crystal & space group & case & expt. & method & result \\
\hline
AlB$_5$N$_6$ & Cm & +2.4% biaxial strain in the (001) plane, other dimensions held & - & MACE-MPA-0 (machine-learned potential) & energy relative to the unstrained cell 18.90 meV/atom; mean in-plane stress, positive in tension 17.93 GPa \\
BaSrZr$_2$O$_6$ & Cmmm & - & - & PBE & calculated band gap 3.15 eV \\
alpha-ZrNCl & Pmmn & - & ZrNCl (R-3m): electronic permittivity 5 (in the basal plane, optical reflectivity) & PBE+D3(BJ) & lowest optical phonon at the zone centre (negative if imaginary) 77.64 cm⁻¹; mean electronic relative permittivity 5.476; long-wavelength refractive index (mean over directions) 2.340 \\
Ho$_2$Co$_3$GaSn$_4$ & Cmc2$_1$ & - & - & PBE & formation energy -0.39 eV/atom \\